compound	space group	system	functional	remark	result	measured
Ag<sub>3</sub>Sb	No. 59	substitutional Si on the Sb site, +1% equibiaxial strain parallel to (010), Si doping level 12.5%	DFT-PBE	-	cell length a 4.950 angstrom; unit cell dimension b 5.910 angstrom; lattice parameter c 5.440 angstrom; mean distance between the dopant and its 12 nearest neighbours 2.953 angstrom; relative variation of the volume per atom -0.951 %	-
Ga<sub>3</sub>Nb<sub>3</sub>N<sub>8</sub>	No. 6	substitutional Sn on the Ga site (site 2 of 3), 1-in-6 replacement	DFT-PBE	-	energy of substitution 1.6 eV	-
(010) Sc<sub>2</sub>TiSiO<sub>7</sub> surface	No. 8	8.7-Å-thick slab	DFT-PBEsol	-	E<sub>vac</sub> − E<sub>CBM</sub> 2.5 eV	-
W<sub>4</sub>S<sub>7</sub>Se	No. 156	neutral S-on-Se antisite, relative to the pure elements, supercell of 48 atoms	PBE+D3(BJ)	-	formation energy -0.7 eV	-
MoN (molybdenum mononitride)	No. 194	(10-10)-oriented surface, 12.3-Å-thick slab	r²SCAN+D3(BJ)-ATM	-	density of states N(E) averaged over approximately E<sub>F</sub> ± 0.2 eV 0.495 states/eV per atom	-
Cd<sub>6</sub>MgHg<sub>5</sub>S<sub>6</sub>Te<sub>6</sub>	No. 157	-	DFT (r2SCAN)	-	density ρ 6.087 g/cm^3; avg. NN distance r<sub>NN</sub> 2.640 angstrom; cell length a 7.622 angstrom; lattice parameter c 14.42 angstrom; mean interatomic distance between mercury and its 4 nearest neighbouring atoms 2.738 angstrom; mean interatomic distance between magnesium and its 4 nearest neighbouring atoms 2.745 angstrom	-
HfWO<sub>4</sub>	No. 22	-	DFT (r2SCAN)	-	calculated E<sub>gap</sub> 0.0 eV	-
(10-10) chromium gallium carbide MAX phase surface	-	4.9-Å-thick slab	DFT (r2SCAN)	doubtful: it includes the strain energy of another functional's geometry	surface formation energy 2.3 J m-2	-
GaAl<sub>4</sub>P<sub>5</sub>	No. 82	-	PET-OMat-S (machine-learned potential)	-	lowest ω<sub>opt</sub>(Γ) (< 0 if imaginary) 134.8 1/cm	-
Cs<sub>2</sub>PtC<sub>2</sub>	No. 164	-	DFT (r2SCAN)	-	cell length a 5.703 angstrom; lattice parameter c 5.213 angstrom; density ρ 5.485 g/cm^3; avg. NN distance r<sub>NN</sub> 2.236 angstrom; shortest interatomic distance 1.269 angstrom	a = 5.63, c = 5.229 Å (diffraction)
Zn<sub>2</sub>SSe	No. 160	-	DFT-PBE	-	cell length a 3.947 angstrom; lattice parameter c 19.36 angstrom	-
MoNb2CN2 (11-20) surface	P-6m2	t_film = 5.9 Å	rev-vdW-DF2	-	electron work function 4.3 eV	-
Cd3SSeTe (100) surface	Imm2	t_film = 8.9 Å	revTPSS	doubtful: it includes the strain energy of another functional's geometry	surface formation energy 0.2 J m-2	-
NiBr<sub>2</sub> (nickel bromide)	No. 166	substitutional In on the Ni site, with 8.33% indium	PBE+D3(BJ)	-	cell length a 3.669 angstrom; lattice parameter c 18.17 angstrom; mean distance between the dopant and its 6 nearest neighbours 2.684 angstrom; relative variation of the volume per atom 1.791 %	-
(001) orthorhombic calcium titanate surface	No. 62	8.0-Å-thick slab	DFT (r2SCAN)	-	E<sub>vac</sub> − E<sub>CBM</sub> 3.7 eV	-
Sn<sub>3</sub>GeTe<sub>4</sub>	No. 160	-	WC	doubtful: the gap is so narrow that the bands may be crossed or inverted	calculated E<sub>gap</sub> 0.1 eV	-